Computed values

## cinnabar (HgS) (space group P3221), -3% biaxial strain in the (10-10) plane
HSE06+D3(BJ) results
theoretical bandgap: 2.08 eV
expt.: unstrained HgS (P3121): band gap 2.0 eV (red form)

## tetragonal Au2InGaS4 (space group I-4), lattice parameters set to Ag2InGaS4 values
MACE-MPA-0 (machine-learned potential) results
remark: without LO-TO splitting
maximum zone-center phonon frequency (no LO-TO splitting): 287 cm^-1

## hexagonal NaZnP (space group P-6m2)
r²SCAN results
formation energy from the elements: -0.52 eV/atom

## cubic Mg2Si (space group Fm-3m)
HSE results
theoretical smallest valence-to-conduction band gap at the same k-point: 2.602 eV
expt.: smallest direct gap 2.27 eV (antifluorite, E0 transition at k = 0, tentative assignment, electroreflectance)

## cubic MnIrCoGe (space group F-43m), pressure: 6 GPa
GGA-PBEsol results
theoretical bandgap: 0.00 eV

## 2H-SiC (space group P63mc), +0.8% biaxial strain in the (11-20) plane
GGA-PBEsol results
static dielectric constant κ: 10.7
expt.: unstrained SiC (hexagonal, P63mc): static permittivity 9.66

## tetragonal Mg2SiTe4 (space group I-42m)
HLE16 results
CBM effective mass: 1.11 m_0

## rhombohedral CdSn2As2 (space group R-3m)
BEEF-vdW results
lowest zone-centre optic mode frequency (negative when imaginary): 49.18 cm^-1

## BaSrZrPdO6 (space group F-43m)
LDA results
formation energy from the elements: -2.81 eV/atom

## half-Heusler TiPtGe (space group F-43m)
SOGGA11 results
remark: without LO-TO splitting
maximum zone-center phonon frequency (no LO-TO splitting): 248 cm^-1

## Ruddlesden-Popper Sr2TiO4 (space group I4/mmm), +1.2% shear strain between [110] and [001]
r²SCAN results
strain energy per atom: 0.445 meV/atom
shear stress: 0.875 GPa

## Sc3TaN4 (space group Cmmm)
PET-OMAD-S (machine-learned potential) results
lowest zone-centre optic mode frequency (negative when imaginary): 171.9 cm^-1

## Ba2Hg (space group I4/mmm)
HISS results
V/N: 46.7 Å³/atom
expt.: volume 44.66 Å³/atom (diffraction)

## orthorhombic KCuS (space group Pnma)
GGA-PBEsol results
θ_D from elastic constants: 155.6 K

## cubic MgYScIn (space group F-43m)
r²SCAN+rVV10 results
V/N: 24.2 Å³/atom

## tetragonal KTlS2 (space group I4/mcm)
r²SCAN+D3(BJ) results
V/N: 25.4 Å³/atom

## triclinic In3Au6BiSb2 (space group P1)
mBEEF results
mean density of states in a window of roughly ±0.4 eV centred on E_F: 0.374 states/eV per atom

## CsInS2 (space group R-3m)
GGA-PBEsol results
formation energy from the elements: -0.90 eV/atom

## Ca2Cu2AsSb (space group P-6m2), -1.2% biaxial strain in the (10-10) plane
HSE results
remark: doubtful
theoretical bandgap: 0.25 eV

## monoclinic Pb7Sn3 (space group C2/m), -2% equibiaxial strain in (001)
GGA-PBEsol results
V/N: 28.6 Å³/atom

## LaSc3O6 (space group R-3), on the lattice of YSc3O6
r²SCAN results
average nearest-neighbor distance ⟨d_NN⟩: 2.050 Å
mean La-site bond distance (CN = 6): 2.369 Å

## Sr6Bi3IBr2 (space group C2/m), +4.5% biaxial strain in the (001) plane, other dimensions held
GGA-PBEsol results
theoretical bandgap: 0.71 eV

## tetragonal Hf3ZrGe4Sb4 (space group I4mm), pressure: 3 GPa
r²SCAN results
theoretical bandgap: 0.00 eV

## monoclinic In4AlBi3Sb2 (space group C2)
GGA-PBEsol results
E_mix (ref. In4AlSb5 and In4AlBi5, both I-4): 2.013 meV/atom